First-principles data

- SnS2 in P4_2/nmc: HSE06+D3 computed band gap 2.09 eV; vs measured: SnS2 (P-3m1): band gap 2.1 eV (n-type)
- La2S3 in Pnma: DFT-HSE06 computed band gap 1.76 eV; vs measured: La2S3 (phase not stated): band gap 2.7 eV
- InCl in P6_3/mmc: DFT-HSE06 computed band gap 3.02 eV
- Sr3Sn4Te7 in R3: DFT-HSE06 computed band gap 1.52 eV
- LiClO2 in P4_2/ncm: r2SCAN+rVV10 computed band gap 2.95 eV
- Nb3Ni20B6 in Fm-3m: DFT-r2SCAN computed band gap 0.00 eV
- PbI2 in Pnnm: DFT-HSE06 computed band gap 2.65 eV; vs measured: PbI2 (2H, P-3m1): band gap 2.55 eV (single crystal, 4.5 K, extrapolated from n = 2, 3 exciton lines, E perpendicular to c, exciton series limit)
- 2H delafossite AgAlO2: DFT-HSE06 computed band gap 2.88 eV; vs measured: AgAlO2 (β, cristobalite type): band gap 2.95 eV
- LaRhPb in P-62m: DFT-PBE computed band gap 0.00 eV
- 2H-CdI2 in P-3m1: DFT-HSE06 computed band gap 3.28 eV; vs measured: band gap 3.48 eV (an indirect gap, at 77 K, by optical absorption, on a single crystal)
- BaMgZnCl6 in Pc: r2SCAN+rVV10 computed band gap 5.10 eV
- ScAlO3 in R3c: DD-r2SCANH computed band gap 7.87 eV
- CaPtF6 in R-3, permittivity: HSE06: an optimally tuned hybrid with spin-orbit coupling and HSE06's permittivity computed band gap 7.72 eV
- Cu3Al2Se4Br in I-4m2: HSE06+D3 computed band gap 2.03 eV
- RbKCuP in Pbcm: DD-r2SCANH with spin-orbit coupling computed band gap 2.35 eV
- low quartz (SiO2): DFT-HSE06 computed band gap 7.87 eV; vs measured: band gap 9.0 eV (quartz, approximate)
- AuZr5N3 in P4/mmm: DFT-r2SCAN computed band gap 0.00 eV
- Li3BiS4 in P6_3/mmc: r2SCAN+rVV10 computed band gap 1.41 eV
- LaHfTa5Mo3 in Cmcm: DFT-r2SCAN computed band gap 0.00 eV
- elpasolite Cs2LiYCl6: r2SCAN+rVV10 computed band gap 5.42 eV; vs measured: band gap 7.5 eV (estimate from optical spectroscopy)
- CeP2 in P21/c: r2SCAN+rVV10 computed band gap 0.00 eV
- delafossite YCuO2 in R-3m: DFT-HSE06 computed band gap 3.91 eV; vs measured: YCuO2 (phase not stated): optical gap 3.5 eV
- RbMgGaF6 in F-43m: DFT-HSE06 computed band gap 8.39 eV
- PIBr4 in R-3m: r2SCAN+rVV10 computed band gap 1.38 eV